LaPdIn4 (P21/m), Ga substituting for In (6-fold site), 1 in 16 by HSE -> substitution energy 0.2 eV
Sn2Ni9W (P4/mmm), Zn at the Sn position (Zn_Sn), 1 in 8 by r²SCAN -> lattice constant a 3.647 Å, lattice constant c 10.93 Å, mean distance from the doped site to its 12 nearest neighbours 2.554 Å, change in volume per atom -1.124 %
CdSbO2Cl (P2_1/m), (110) facet, 13.2 Å film by GGA-PBEsol -> ionization potential 6.3 eV
Co6Ti5Sc (Immm), (001) facet, 12.6 Å film by r²SCAN (remark: doubtful) -> mean distance to the nearest neighbour 2.528 Å, distance between the film's outermost nuclei 10.74 Å, shortest distance between two atoms 2.433 Å
Mo2NbHfN4 (P3m1), neutral Mo vacancy (V_Mo) (site 1 of 2), 32-atom cell by r²SCAN+SOC -> density of states within about 0.4 eV of the Fermi level 0.405 states/eV per atom
Pt8PdCu2 (P-1), neutral B interstitial, 33-atom cell by vdW-DF3-opt1 -> density of states within about 0.4 eV of the Fermi level 1.073 states/eV per atom
Al2GaC (P6_3/mmc), (10-10) facet, 5.3 Å film by DFT-LDA (remark: doubtful: it includes the strain energy of another functional's geometry) -> surface energy 1.5 J/m²
CdSr2O3 (P-3m1), (10-10) facet, 15.4 Å film by MACE-MPA-0 (machine-learned potential) (remark: doubtful: the cells may differ in a second way, such as a distortion that only some of them made, so their differences needn't come from the stated change) -> surface energy 1.2 J/m²
BiSb3S3Te3 (Pm), 2D sheet, 2 layers by mTASK (remark: doubtful) -> ionization potential 4.8 eV
Pt3Fe (I4/mmm), neutral Fe on the Pt site (Fe_Pt) (site 1 of 2), 32-atom cell by BEEF-vdW -> density of states within about 0.4 eV of the Fermi level 0.977 states/eV per atom, spin polarisation near the Fermi level -24.21 %, net spin moment of the cell 34.97 μB, largest spin moment on one atom 3.190 μB
ordered Sr0.5Ca1.5Zn (P4/mmm), (110) facet, 10.5 Å film by HSE -> work function 2.9 eV
VSn2Se6 (P-31m), sheet, 2 layers by DFT-LDA -> work function 5.9 eV
2H β-gallium monoselenide by HSE06+D3(BJ) -> calculated widest gap near the Fermi level 1.894 eV, calculated gap between filled and empty levels 1.894 eV [experiment: band gap 2.0 eV]
WOBr2I2 (C2/m), S at the Br position (S_Br), 1 in 10 by r²SCAN+rVV10 -> density of states within about 0.4 eV of the Fermi level 0.274 states/eV per atom
Al2Ga2NP3 (Cm) by DFT-LDA (remark: doubtful: the gap is so narrow that the bands may be inverted) -> mean electron effective mass 0.33 electron masses
V3N2 (R-3c), (0001) surface, 4.7 Å film by PBEsol+DMFT -> largest lasting moment of a d shell in the paramagnet 0.345 μB, largest instantaneous moment of a d shell 1.801 μB, mass enhancement of the quasiparticles 1.373